DFT results

Cd3Mn2Te5 (space group R-3m, No. 166), (10-10)-layered antiferromagnetic order
functional: hybrid DFT (HSE06)
highest spin moment of any atom: 4.460 Bohr magnetons

BaHfAl4 (space group F-43m, No. 216), biaxial ε∥ = +2%, (111) plane
functional: LAK
electronic density of states near the Fermi level (within about 0.2 eV): 0.636 states/eV per atom

rhombohedral chromium trichloride (space group R-3, No. 148)
functional: rVV10
cell volume per atom: 22.3 Å³/atom
expt.: CrCl3 (P3212): volume 22.60 Å³/atom (diffraction)

NaMnBi (space group P4/nmm, No. 129), biaxial ε∥ = -0.75%, (110) plane
functional: DFT (LDA)
computed Eg^dir: 0.457 eV